{"compound": "C0.969Si0.031", "space_group": "Fd-3m", "system": "substitutionally disordered alloy", "method": "r2SCAN", "cell volume per atom [A^3/atom]": 5.9}
{"compound": "paraguanajuatite (bismuth selenide)", "method": "r2SCAN+rVV10", "cell volume per atom [A^3/atom]": 29.1, "experiment": "volume 28.38 Å³/atom (diffraction)"}
{"compound": "Sn2O(SO4)", "space_group": "P-421c", "system": "C on O's site, site 8e at 0.17 0.19 0.65", "method": "DD-RSH-CAM", "(2-/-) thermodynamic transition level above the valence band edge [eV]": 2.99, "(2-/-) thermodynamic transition level below the conduction band edge [eV]": 2.83}
{"compound": "inverse spinel zinc orthostannate", "space_group": "P4_122", "system": "O(i) center, at the defect's most favorable μ limit", "method": "r2SCAN with HSE06 band edges", "remark": "further charges may be stable", "formation energy (E_F = E_g/2) [eV]": 3.22}